Compound & Space group & Case & lab value & Method & Computed band gap [eV] \\
\hline
Cd2Te7Zn5 & R3m & - & - & HSE12s & 1.90 \\
O4Pb3Sr & Pm & - & - & HSE06 & 2.70 \\
Al2AsP & R3m & - & - & LDA & 1.18 \\
A15-type GeV3 & - & -2.4% uniaxial strain along [110] & unstrained GeV3 (Pm-3n): band gap = 0 eV (a metal, no gap) & r2SCAN+rVV10 & 0.00 \\
CdHg4SeTe4 & R3m & - & - & rSCAN & 0.00 \\
CuPd2 & I4/mmm & on the lattice of PtPd2 & - & r2SCAN & 0.00 \\
Al3NiW2 & R-3m & on the lattice of Ta2NiAl3 & - & HSE06 & 0.00 \\
kesterite-type Cu2GeTe4Zn & - & -1.5% biaxial strain in the (001) plane, other dimensions held & - & HSE06 & 0.72 \\